Q: What does r²SCAN give for Ti₄PbC₂Se (space group P6̄m2, hexagonal)?
A: The electronic DOS in a window of about ±0.2 eV centered on the Fermi energy is 0.449 states/eV per atom.

Q: What does SevenNet-0 (machine-learned potential) give for La₆In₂GaGe (space group F222, orthorhombic)?
A: The formation enthalpy is -0.54 eV per atom.

Task: estimate the PBEsol0 result for GeCl₃ (space group R3̄, rhombohedral) (remark: doubtful: the result may owe much to the strain of another method's geometry).
Answer: reflectance (589 nm) 7.186 %, real part of the complex refractive index at 589 nm 1.732, real part of the complex refractive index at 193 nm 1.833 and imaginary refractive index (193 nm) 0.200

Q: What does PET-OMat-S (machine-learned potential) give for Re₅Fe (space group Cmmm, orthorhombic) (remark: without LO-TO splitting)?
A: The highest-frequency Γ mode without LO–TO splitting is 206 cm^-1.

Q: What does r²SCAN give for Cs3AlF6 (space group I4/mmm)?
A: The computed smallest valence-to-conduction band gap at the same k-point is 6.666 eV.

Task: estimate the LDA+SOC result for Ti2PSb (space group P63/mmc) (-1% uniaxial strain along [11-20]).
Answer: volume 17.0 A^3/atom

Task: estimate the BLYP result for Mn3NP (space group Cmcm).
Answer: magnetic moment per atom 1.11 Bohr magnetons per atom

Q: What does DFT-LDA give for NaHg (space group Pm3̄m, cubic) (at 4 GPa) (remark: doubtful: it includes the strain energy of another functional's geometry)?
A: The enthalpy with the Pmma phase taken as zero is 24.63 meV per atom.

Q: What does optB88-vdW give for MoPt₅ (space group P6̄2m, hexagonal)?
A: The electronic DOS in a window of about ±0.2 eV centered on the Fermi energy is 1.203 states/eV per atom.

Task: estimate the PET-OMat-S (machine-learned potential) result for MnZnF₄ (space group Pnc2, orthorhombic) (remark: not the ground state).
Answer: bulk modulus 82 GPa

Q: What does r²SCAN give for W3Ni (space group Pm-3n) (on the lattice of Cr3Ni)?
A: The magnetic moment per atom is 0.00 Bohr magnetons per atom.

Task: estimate the r²SCAN result for A15 V₃Pt ((001) plane strained biaxially by +1%).
Answer: volume 13.9 A^3/atom
When unstrained V3Pt (Pm-3n) is measured, the volume is 13.95 Å³/atom (diffraction).

Q: What does HSE give for BaSr₂Ti₃O₉ (space group P3̄m1, trigonal) ((0001) plane strained biaxially by +2.4%)?
A: The computed smallest valence-to-conduction band gap at the same k-point is 3.249 eV.

Task: estimate the r²SCAN result for Ba₃Sb₂P₄ (space group C2/c, monoclinic).
Answer: mass density 4.454 g/cm³, ⟨d_NN⟩ 2.729 Å, a-axis lattice constant 13.77 Å, b 12.73 Å, c lattice constant 6.635 Å and β angle of the conventional unit cell 90.76 deg

Q: What does PET-MAD-S 1.6+D3(BJ) (machine-learned potential) give for Al₂NP (space group R3m, rhombohedral) ((101̄0) plane strained biaxially by +0.8%)?
A: The E_strain is 1.655 meV per atom and the average in-plane normal stress (+ tensile, − compressive) is 2.181 GPa.

Task: estimate the HSE result for BaPbMo₂O₈ (space group I4̄, tetragonal).
Answer: volume 16.0 A^3/atom

Q: What does MACE-MPA-0 (machine-learned potential) give for CuGaTi₂S₆ (space group R3, rhombohedral) (remark: without LO-TO splitting)?
A: The highest-frequency Γ mode without LO–TO splitting is 341 cm^-1.

Q: What does rSCAN give for Zr₄TlCdC₂ (space group P6̄m2, hexagonal) (remark: doubtful: it includes the strain energy of another functional's geometry)?
A: The formation enthalpy is -0.74 eV per atom.

Q: What does r²SCAN give for MnNiZn₂ (space group I4/mmm, tetragonal) (at 3 GPa)?
A: The longitudinal sound speed in the polycrystalline material is 5.062 km/s, the transverse elastic wave velocity in the polycrystal is 2.550 km/s and the Debye temperature derived from elastic moduli is 367.4 K.

Q: What does MACE-MPA-0 (machine-learned potential) give for ullmannite-type PdSbSe?
A: The formation enthalpy is -0.42 eV per atom.

Task: estimate the MACE-MPA-0 (machine-learned potential) result for ZnHf₄In₅ (space group P4/mmm, tetragonal).
Answer: formation enthalpy -0.08 eV per atom

Q: What does MACE-MPA-0 (machine-learned potential) give for Cd7S5SeTe (space group R3m) (at 6 GPa)?
A: The volume is 20.6 A^3/atom.

Q: What does PET-MAD-S 1.6 (machine-learned potential) give for BaYPb (space group I4/mmm)?
A: The formation enthalpy is -0.68 eV per atom.

Task: estimate the G0W0+BSE result for BaSr3O8 (space group Fmmm).
Answer: binding energy of the lowest zero-momentum exciton 1.904 eV and n(589 nm) with excitonic effects 1.721

Q: What does r²SCAN give for BaIn (space group P-1)?
A: The Debye temperature derived from elastic moduli is 139.7 K.

Task: estimate the GGA-PBEsol result for perovskite zinc metagermanate (space group Pnma, orthorhombic) (remark: doubtful).
Answer: m_h* (harmonic average over directions) 3.468 m_e

Task: estimate the SOGGA result for Cs2CrClBr5 (space group I4mm) (+2.4% biaxial strain in the (001) plane).
Answer: electronic DOS in a window of about ±0.2 eV centered on the Fermi energy 1.108 states/eV per atom, spin polarization around the Fermi energy 72.03 %, maximum spin magnetic moment on a single atom 2.230 μB, E_strain 1.279 meV per atom and average in-plane normal stress (+ tensile, − compressive) 0.221 GPa

Q: What does rigid-ion Morse (force field) give for zinc metasilicate (space group R3c, rhombohedral) (remark: without LO-TO splitting)?
A: The highest-frequency Γ mode without LO–TO splitting is 936 cm^-1.

Task: estimate the GGA-PBEsol result for layered lithium chromium oxide ((101̄1)-layered antiferromagnetic order).
Answer: volume 8.5 A^3/atom
Experimentally, LiCrO2 (R-3m) has a volume of 8.76 Å³/atom (diffraction).

Task: estimate the SevenNet-l3i5 (machine-learned potential) result for Zr₄Ti₄Ag₃Au (space group I4mm, tetragonal).
Answer: volume 19.4 A^3/atom

Q: What does TPSSh give for BaSrAl4S8 (space group C222) (+1% biaxial strain in the (100) plane)?
A: The computed smallest valence-to-conduction band gap at the same k-point is 4.848 eV.

Task: estimate the HSE result for Na₂SiSe₃ (space group Cmc2₁, orthorhombic) ((001) plane strained biaxially by +1%).
Answer: computed band gap 3.13 eV